DFT results

Q: What does PBE+D3(BJ) give for ordered AlTe0.5Se0.5 in R3m, rhombohedral (remark: doubtful)?
A: The mean electronic relative permittivity is 7.697 and the long-wavelength refractive index (mean over directions) is 2.774.

Task: estimate the PBE result for ordered In0.25Al0.75Sb in Pmm2, orthorhombic (-1.5% (100) biaxial strain) (remark: doubtful).
Answer: mean electronic relative permittivity 13.95 and long-wavelength refractive index (mean over directions) 3.735

Task: estimate the PBEsol result for aluminium antimonide (AlSb).
Answer: mean electronic relative permittivity 11.91, long-wavelength refractive index (mean over directions) 3.451 and birefringence (extraordinary less ordinary index) 0.000
When it is measured, the electronic permittivity is 10.24 (300 K) and the refractive index is 3.445 (at 1100 nm, 300 K, transmission and reflectance).

Task: estimate the PBEsol result for the yttrium aluminum nitride YAlN2 in C2/m, monoclinic (remark: doubtful).
Answer: mean electronic relative permittivity 7.986 and long-wavelength refractive index (mean over directions) 2.826

Task: estimate the PBE result for HgTe in P3221 (remark: doubtful).
Answer: mean electronic relative permittivity 14.64 and long-wavelength refractive index (mean over directions) 3.826
In experiments on HgTe (F-43m), the electronic permittivity is 14 (reststrahlen reflectivity) and the refractive index is 3.7.

Q: What does PBEsol give for MgSiSb2 in Pna21 (remark: doubtful)?
A: The mean electronic relative permittivity is 12.93 and the long-wavelength refractive index (mean over directions) is 3.596.

Task: estimate the PBE result for ScBN2 in P3m1, trigonal (constrained to the AlBN2 lattice).
Answer: mean electronic relative permittivity 8.269

Task: estimate the PBE result for TiSiC2 in P63mc (-0.8% biaxial strain in the (11-20) plane) (remark: doubtful).
Answer: mean electronic relative permittivity 12.72 and long-wavelength refractive index (mean over directions) 3.566